Task: estimate the DFT-LDA result for ScAlO3 (R3c).
Answer: theoretical smallest direct gap 4.747 eV

Task: estimate the DFT (PBEsol) result for gallium on the magnesium site (GaMg) in CaIrO3-type NaMgF3 (16.7% Ga).
Answer: theoretical widest gap near the Fermi level 4.387 eV and theoretical gap between filled and empty levels 0.000 eV

Q: What does DFT-LDA give for the (010) surface of monoclinic ZrO2 (P21/c) (5.2 Å film)?
A: The theoretical smallest direct gap is 2.293 eV.
Experiment gives bulk ZrO2 (monoclinic, P21/c) a smallest direct gap of 5.3 eV (electron energy loss spectroscopy).

Q: What does DFT (PBE) give for the rutile TiO2(1 0 1) surface (10.0 Å film)?
A: The electron affinity is 4.58 eV.
In experiments on TiO2 (rutile, P42/mnm), the electron affinity is 3.9 eV (approximate).

Q: What does DFT (PBE) give for a neutral titanium-site vacancy (VTi) in TiTaSi4 (Amm2) (30-atom cell)?
A: The density of states within about 0.4 eV of the Fermi level is 0.322 states/eV per atom.

Q: What does DFT (PBE) give for the AlSb(1 1 0) surface (8.8 Å film)?
A: The ionization energy is 4.86 eV.
Experiment gives it an ionisation energy of 5.22 eV ((110) face).

Task: estimate the DFT (PBE) result for aluminum on the iron site (AlFe) (site 1 of 4) in NiFe (P4mm) (6.25% Al).
Answer: density of states within about 0.4 eV of the Fermi level 0.894 states/eV per atom, spin polarisation near the Fermi level -43.22 %, net spin moment of the cell 47.78 μB and largest spin moment on one atom 2.657 μB

Task: estimate the HSE06@PBE result for KHF2 (I4/mcm).
Answer: theoretical band gap 9.82 eV

Q: What does DFT-LDA give for a two-dimensional structure of r-BN (R3m) (4 layers) (remark: doubtful)?
A: The electron affinity is 1.80 eV.
When BN (cubic, F-43m) is measured, the electron affinity is -0.3 eV.

Q: What does DFT (r2SCAN) give for the MoNiSi(1 1 0) surface (F-43m) (9.9 Å film)?
A: The density of states within about 0.2 eV of the Fermi level is 0.754 states/eV per atom, the spin polarisation near the Fermi level is 67.05 % and the largest spin moment on one atom is 1.031 μB.

Task: estimate the PBE0 result for a neutral O interstitial in WMoS2Se2 (P3m1) (36-atom cell).
Answer: theoretical widest gap near the Fermi level 1.115 eV and theoretical gap between filled and empty levels 1.115 eV
Experiment gives WMoS2Se2 (alloy, P63/mmc) an optical gap of 1.74 eV (nanostructure, UV-Vis absorbance).

Q: What does DFT (PBEsol) give for phosphorus on the selenium site (PSe) in Tl3NbS2Se2 (Fmm2) (under -2.4% of biaxial strain in the (001) plane (on the ordered crystal's own axes), 12.5% P)?
A: The lattice constant a is 10.21 Å, the lattice constant b is 10.97 Å, the lattice constant c is 7.761 Å, the mean distance from the doped site to its nearest neighbour is 2.381 Å and the change in volume per atom is -1.088 %.

Q: What does DFT (PBEsol) give for the (010) surface of Cd2SnO4 (Pbam) (14.9 Å film)?
A: The ionization energy is 5.94 eV.

Task: estimate the DFT (PBE) result for the (010) surface of Ti2N2O (Cmc21) (6.1 Å film).
Answer: electron affinity 2.76 eV

Q: What does DFT (r2SCAN) give for a (10-10)-oriented slab of Al5GaN6 (about 9 Å thick ({11-20} on the underlying hexagonal axes), with In for the outermost Al)?
A: The ionization energy is 5.17 eV.

Q: What does HSE06@PBE give for a two-dimensional structure of Nb2SeS3Br4 (Cm) (3 layers)?
A: The theoretical smallest direct gap is 2.120 eV.

Q: What does HSE06@PBE give for indium on the lutetium site (InLu) in LuAl3O6 (R3) (1 in 4)?
A: The theoretical widest gap near the Fermi level is 6.418 eV and the theoretical gap between filled and empty levels is 6.418 eV.

Task: estimate the DFT-LDA result for Li2TaSbO6 (R3).
Answer: theoretical widest gap near the Fermi level 2.888 eV and theoretical gap between filled and empty levels 2.888 eV

Task: estimate the DFT (PBEsol) result for ScZnAlO4 (Cm).
Answer: density 4.230 g/cm³, mean distance to the nearest neighbour 1.969 Å and mean distance from Al to its 6 nearest neighbours 2.069 Å

Task: estimate the PBE+D3(BJ) result for the PbSb2O6-type CaSb2O6(11-20) surface (P-31m) (8.0 Å film) (remark: doubtful: it includes the strain energy of another functional's geometry).
Answer: surface energy 1.49 J/m2

Q: What does DFT (PBE) give for the cinnabar HgTe(10-10) surface (17.8 Å film)?
A: The electron affinity is 4.20 eV.
In the lab, HgTe (F-43m) shows an electron affinity of 5.5 eV.

Task: estimate the DFT (PBE) result for a neutral Au vacancy in Fe2Ni2AuCu (Pm) (36-atom cell).
Answer: density of states within about 0.4 eV of the Fermi level 0.901 states/eV per atom, spin polarisation near the Fermi level -59.55 % and largest spin moment on one atom 2.750 μB

Task: estimate the SevenNet-l3i5+D3(BJ) (machine-learned potential) result for the neutral copper interstitial (Cu_i) in TeSe (P3_221) (24-atom cell, Se-rich).
Answer: defect formation energy 0.14 eV

Q: What does DFT (PBE) give for the FeB(0 0 1) surface (Cmcm) (10.3 Å film)?
A: The net moment is 0.71 μB/atom.